Simulation summary

Hf3Mo2CrN6 (P3m1) | PBEsol (remark: not the ground state) | lattice parameter a 2.957 Å | c-axis lattice parameter 16.72 Å | theoretical density 11.33 g/cm^3 | mean nearest-neighbour (NN) spacing 2.180 Å | shortest Hf–neighbor distance in the first coordination shell 2.216 Å | longest Hf–X distance (X = first-shell neighbor) 2.269 Å
Pb4CdSeTe4 (R3m) | PET-OMat-S (machine-learned potential) (remark: without LO-TO splitting) | highest phonon wavenumber at q = 0 (without LO–TO splitting) 132 1/cm
rhombohedral BiAlO3 (R3c) | PBE0@PBE | computed band-gap energy 4.86 eV
YIn2AlN4 (Pm) | PET-OMAD-S (machine-learned potential) | average volume per atom 14.6 Å^3/atom
MgZn2S3 (P3m1), at 2 GPa | MACE-MPA-0 (machine-learned potential) | average volume per atom 20.6 Å^3/atom
MoPt2-type VPt2 | vdW-DF-cx | E_form -0.57 eV/atom [expt.: formation enthalpy = -111.6 kJ/mol, or -0.3856 eV/atom (direct synthesis calorimetry at 1473 K)]
AgCuCl2 (P4/mmm) | PBE | lattice parameter a 3.831 Å | c-axis lattice parameter 5.407 Å | theoretical density 5.071 g/cm^3 | mean nearest-neighbour (NN) spacing 2.704 Å
MoSeTe (P-6m2), P-6m2 order with 7% unlike pairs | LDA (remark: doubtful: it includes the strain energy of another functional's geometry) | E_form -0.45 eV/atom
Pt4TiSi3 (Pm), -2.4% biaxial strain in the (010) plane | PBE | electronic density of states near the Fermi level (within about 0.2 eV) 0.387 states/eV per atom
wurtzite indium monoarsenide (P63mc) | PBE | lowest optical-branch frequency at the BZ center (negative for an imaginary mode) 39.93 1/cm
Ga4TeSe2S (P3m1) | PBE+D3(BJ) | average volume per atom 25.3 Å^3/atom
Ti2CN (P4/mmm), +1% biaxial strain in the (001) plane | GFN1-xTB (tight binding) | elastic strain energy 2.846 meV atom⁻¹ | half-trace of the in-plane stress tensor (compression negative) 4.412 GPa